Calculated properties

Formula & Symmetry & Case & Theory & Remark & Result & measured \\
\hline
tetragonal V$_3$As$_2$ & P4/m & - & SevenNet-l3i5 (machine-learned potential) & - & formation energy -0.47 eV per atom & - \\
orthorhombic PbMgSeTe & Pmn2$_1$ & - & HSE & - & volume 31.0 Å³ per atom & - \\
LiFeSe2 & I-42d & - & MACE-MPA-0 (machine-learned potential) & not the ground state & bulk modulus 29 GPa & - \\
triclinic Cu$_2$HgSnS$_2$Se$_2$ & P1 & - & PET-OMat-S (machine-learned potential) & - & volume 23.6 Å³ per atom & - \\
tetragonal Ni$_3$Fe & I4/mmm & - & r²SCAN & - & transverse speed of sound in a polycrystal 3.330 km/s; elastic Debye temperature 500.2 K & Ni3Fe (phase not stated): Debye temperature 400 K (calorimetric, approximate value, specific heat) \\
tetragonal ScRhGeAl$_4$ & P4/mmm & - & HSE & - & volume 16.8 Å³ per atom & - \\
rhombohedral NbSnPtSe$_6$ & R3 & - & BEEF-vdW & - & density of states within about 0.2 eV of the Fermi level 0.396 states/eV per atom & - \\
monoclinic KCN & Cc & at 0.5 GPa & PBEsol+D3(BJ)-ATM & - & volume 20.9 Å³ per atom & - \\
monoclinic ordered BeBr$_{1.5}$I$_{0.5}$ & Cm & - & MACE-MPA-0+D3(BJ) (machine-learned potential) & - & shear modulus (Hill average) 6.87 GPa; Young's modulus (Hill average) 16.60 GPa; Poisson's ratio (Hill average) 0.209 & - \\
Fe6GaGe & P-6m2 & -3% biaxial strain in the (0001) plane & r²SCAN & - & lattice constant a 5.015 Å; lattice constant c 4.289 Å; density 8.487 g/cm³; mean distance to the nearest neighbour 2.448 Å; shortest distance from Ge to its first shell of neighbours 2.508 Å; longest distance from Ge to its first shell of neighbours 2.613 Å & - \\
orthorhombic Cr$_2$RhPt & Cmmm & - & r²SCAN & not the ground state; doubtful & transverse speed of sound in a polycrystal 3.603 km/s; elastic Debye temperature 507.6 K & - \\
monoclinic RbNaZnO$_2$ & C2/c & - & MACE-MPA-0 (machine-learned potential) & - & shear modulus (Hill average) 16.57 GPa; Young's modulus (Hill average) 44.68 GPa; Poisson's ratio (Hill average) 0.348; longitudinal speed of sound in a polycrystal 4.152 km/s; transverse speed of sound in a polycrystal 2.003 km/s; elastic Debye temperature 263.0 K & - \\
orthorhombic SbSeI & Pnma & +1.5% biaxial strain in the (001) plane & r2SCAN+D3(BJ) & - & lattice constant a 8.968 Å; lattice constant b 4.201 Å; lattice constant c 10.39 Å; density 5.559 g/cm³; mean distance to the nearest neighbour 2.789 Å; shortest distance from Se to its first shell of neighbours 2.614 Å & SbSeI (Pnma): a = 8.708, b = 4.131, c = 10.422 Å (on the paper's own axes); unstrained SbSeI (Pnma): density 5.8 g/cm³ (single crystal) \\
tetragonal SrTiO$_3$ & I4/m & - & MACE-MPA-0 (machine-learned potential) & - & volume 14.7 Å³ per atom & SrTiO3 (Pm-3m): volume 11.91 Å³/atom (diffraction) \\
tetragonal Y$_2$Rh$_5$P$_2$ & P4/mmm & - & PET-OMat-S (machine-learned potential) & - & volume 16.3 Å³ per atom & - \\
Sr4MgSe5 & I4/mmm & on the lattice of Sr4MgS5 & OFR2 & - & hole mass (harmonic mean over directions) 0.471 m_e & - \\
Na3GaTe4 & I-42m & - & GGA-PBEsol & - & density of states within about 0.2 eV of the Fermi level 0.897 states/eV per atom & - \\
inverse perovskite Sr$_3$GeO & Pnma & at 4 GPa & GLLB-SC & - & calculated band gap 1.01 eV & - \\
tetragonal La$_3$V$_2$N$_6$ & I4/mmm & - & GGA-PBEsol & - & volume 13.5 Å³ per atom & volume 14.01 Å³/atom (diffraction) \\
tetragonal TaRh & P4/nmm & - & WC & doubtful & mean Fermi velocity 3.811 10⁵ m/s & - \\
monoclinic WO$_3$ & P2$_1$/c & +1.5% shear strain between [010] and [001] & HISS & - & mean electron effective mass 0.42 electron masses & unstrained WO3 (P21/c): electron mass 0.9 m_e (298 K, approximate value) \\
tetragonal Al$_2$LaSi$_2$ & P4/mmm & - & PET-OMAD-S (machine-learned potential) & without LO-TO splitting & highest zone-center phonon frequency 413 cm⁻¹ & - \\
MgMoN2 & P63/mmc & +3% biaxial strain in the (0001) plane & PBE0@PBE & - & calculated band gap 1.38 eV & - \\
orthorhombic ordered Cd$_{0.2}$Zn$_{0.8}$S$_{0.4}$Se$_{0.6}$ & Imm2 & -3% biaxial strain in the (100) plane & HSE & - & lattice constant a 4.101 Å; lattice constant b 3.895 Å; lattice constant c 27.67 Å; density 5.071 g/cm³; mean distance to the nearest neighbour 2.398 Å; shortest distance from Se to its first shell of neighbours 2.422 Å & - \\
orthorhombic ordered Si$_{0.5}$Ge$_{0.5}$O$_2$ & Cmmm & - & PBE0 & - & calculated smallest direct gap 5.547 eV & - \\
tetragonal ordered TiGe$_{0.5}$Si$_{0.5}$O$_4$ & I$\bar{4}$ & - & r²SCAN & doubtful & mean electron effective mass 3.65 electron masses & - \\
tetragonal Nb$_2$Ag & P4/nmm & - & optB86b-vdW & doubtful: it includes the strain energy of another functional's geometry & formation energy 0.12 eV per atom & - \\
rhombohedral NbVRu$_3$Sn$_2$ & R3m & - & mBEEF & - & calculated band gap 0.30 eV & - \\
rhombohedral RbYIn$_2$I$_6$ & R3 & - & GGA-PBEsol & - & hole mass (harmonic mean over directions) 0.658 m_e & - \\
monoclinic Cu$_3$Ag$_6$In$_2$ & C2/m & - & MACE-MPA-0 (machine-learned potential) & - & formation energy 0.04 eV per atom & - \\
monoclinic RbVCl$_6$ & C2/m & - & GGA-PBEsol & - & volume 27.6 Å³ per atom & - \\
SrO6Br2 & C2/c & on the lattice of BaO6Br2 & GGA-PBEsol & - & hole mass (harmonic mean over directions) 2.795 m_e; shear modulus (Hill average) 10.28 GPa; Young's modulus (Hill average) 25.06 GPa; Poisson's ratio (Hill average) 0.218; longitudinal speed of sound in a polycrystal 2.834 km/s & - \\